Simulation summary

Formula	Space group	System	Theory	Remark	Result	experiment
Mg$_{3}$SbBi	P3m1	biaxially strained by -1.6% in the (0001) plane	DFT (PBEsol)	-	frequency of the lowest Γ-point optical mode (negative values denote imaginary frequencies) 67.58 cm-1	-
SrHfSb$_{2}$Te$_{2}$	P4mm	-	LDA (VWN)	-	calculated bandgap 0.0 eV	-
nickel germanide Ni$_{2}$Ge	P6$_{3}$/mmc	-	PET-OMat-S (machine-learned potential)	-	ΔE$_{f}$ -0.3 eV atom⁻¹	Ni2Ge (Pnma): formation enthalpy -26.3 kcal/mol (298 K)
zinc tin sulfide ZnSnS$_{2}$	Pmm2	-	LAK	-	calculated bandgap 0.0 eV	-
platinum palladium nickel silicide PtPd$_{2}$NiSi$_{2}$	P-4m2	-	PET-OMat-S (machine-learned potential)	-	bulk modulus B 169 GPa	-
scandium yttrium aluminum oxide ScYAl$_{2}$O$_{6}$	P-3m1	-	GW (G0W0 from PBEsol)	-	calculated bandgap 5.8 eV	-
cadmium zinc sulfide Cd$_{2}$ZnS$_{3}$	I-4m2	biaxially strained by -3% in the (001) plane	optB88-vdW	-	calculated minimum direct energy gap 1.102 eV	-
Nb-Ga compound NbGa$_{2}$	P6/mmm	-	DFT (LDA)	-	ΔE$_{f}$ -0.2 eV atom⁻¹	-
TaW3C2	P63/mmc	at 4 GPa	DFT (PBEsol)	-	volume per atom 13 Å^3/atom	-
Pt2V2S7Te	P3m1	-	DFT (LDA)	-	net magnetization 0.1 μB per atom	-
Fe-Ni compound Fe$_{4}$Ni	R-3m	-	MEAM (force field)	-	frequency of the lowest Γ-point optical mode (negative values denote imaginary frequencies) 65.66 cm-1	-
Pt$_{2}$GeSi	P2$_{1}$/m	biaxially strained by +0.5% in the (001) plane	CHGNet 0.3.0 (machine-learned potential)	doubtful: it relaxed to a cell whose proportions differ from the given one's by over 8%	E(ε) − E(0) 0.352 meV/atom; mean biaxial stress (tension positive) 0.724 GPa	-
In$_{2}$AsSb	C222	-0.5% strain applied along the [100] axis	DFT (PBE)	-	volume per atom 26 Å^3/atom	-
titanium oxide TiO$_{2}$	Fd-3m	-	DFT (PBEsol)	-	volume per atom 24 Å^3/atom	TiO2 (P42/mnm): volume 10.39 Å³/atom (300 K, diffraction)
wurtzite CdS	-	strained +4.5% in shear between [11-20] and [0001]	DFT (LDA)	-	frequency of the lowest Γ-point optical mode (negative values denote imaginary frequencies) 42.00 cm-1	-
lithium carbide LiC	Immm	under biaxial strain of +4.5% in the (001) plane, other dimensions fixed	PBE+D3(BJ)	-	E(ε) − E(0) 18.43 meV/atom; mean biaxial stress (tension positive) 5.278 GPa	-
aluminum hafnium zirconium carbide Al$_{4}$HfZrC$_{5}$	R3m	biaxially strained by -2% in the (0001) plane	DFT (PBE)	-	DOS within ~0.4 eV of E$_{F}$ 0.153 states/eV per atom	-
Fe-Pt-Ni compound Fe$_{9}$Pt$_{2}$Ni	P4/mmm	-	DFT (r2SCAN)	-	DOS within ~0.4 eV of E$_{F}$ 0.675 states/eV per atom; spin polarization ratio near the Fermi energy -62.29 %; maximum atom-resolved spin moment 3.075 μ_B	-
low quartz (SiO$_{2}$)	-	P = 6 GPa	DFT (PBEsol)	-	static dielectric constant 5	SiO2 (quartz, P3121) at ambient pressure: static permittivity 4.5 (at 1.8 GHz)
Pt-Ni-Cu compound Pt$_{2}$NiCu$_{9}$	P4/mmm	biaxially strained by -2% in the (110) plane	PW91	-	volume per atom 12 Å^3/atom	-
Ti-Ta-Al compound TiTaAl$_{4}$	Amm2	biaxially strained by +2% in the (010) plane	PET-OMAD-S (machine-learned potential)	-	volume per atom 16 Å^3/atom	-
cadmium indium aluminum oxide CdInAlO$_{4}$	R3m	-	MACE-MPA-0+D3(BJ) (machine-learned potential)	-	ΔE$_{f}$ -2.1 eV atom⁻¹	-
calcium tin zinc selenide CaSn$_{2}$ZnSe$_{4}$	P4mm	P = 2 GPa	rev-vdW-DF2	-	relative change in volume ΔV/V$_{0}$ -5.184 %	-
Sn$_{2}$GeSi$_{3}$N$_{8}$	Pm	biaxially strained by -2% in the (010) plane	DFT (PBE)	-	electron effective mass 0.33 m0	-
Ta-Cu compound TaCu	C2/m	biaxially strained by +1% in the (010) plane	DFT (PBE)	-	a-axis length 12.68 Å; cell length b 4.154 Å; lattice parameter c 6.784 Å; mass density 12.96 g/cm³; average nearest-neighbour interatomic distance 2.531 Å; d$_{min}$(Cu–first shell) 2.396 Å	-
SnGe3O8	Pmmm	-1.5% biaxial strain in the (001) plane	DFT (PBE)	-	m$_{h}$* (harmonic average over directions) 1.448 m0; E(ε) − E(0) 9.171 meV/atom; mean biaxial stress (tension positive) -9.430 GPa	-
HfSi5C5Sn	P3m1	-	rev-vdW-DF2	-	ΔE$_{f}$ -0.1 eV atom⁻¹	-
Sc2InAlN4	P4/mmm	-0.5% uniaxial strain along [001]	PET-OMAD-S (machine-learned potential)	-	volume per atom 11 Å^3/atom	-
scandium tin carbide Sc$_{3}$SnC	Pm-3m	-	DFT (PBE)	-	Poisson's ratio from the Hill-averaged bulk and shear moduli 0.184; longitudinal acoustic velocity (polycrystalline average) 6.673 km/s; v$_{t}$ (polycrystal) 4.153 km/s; Debye temperature (elastic) 513.9 K	-
tantalum niobium carbide Ta$_{3}$NbC$_{4}$	Cmmm	-	PET-OMat-S (machine-learned potential)	-	volume per atom 11 Å^3/atom	-
Zr3TiSi4	Pm	-	TPSS	-	calculated bandgap 0.0 eV	-
Co-Ti compound CoTi	Pm-3m	P = 6 GPa	DFT (PBEsol)	doubtful; without LO-TO splitting	highest-frequency Γ mode without LO–TO splitting 243 cm-1	-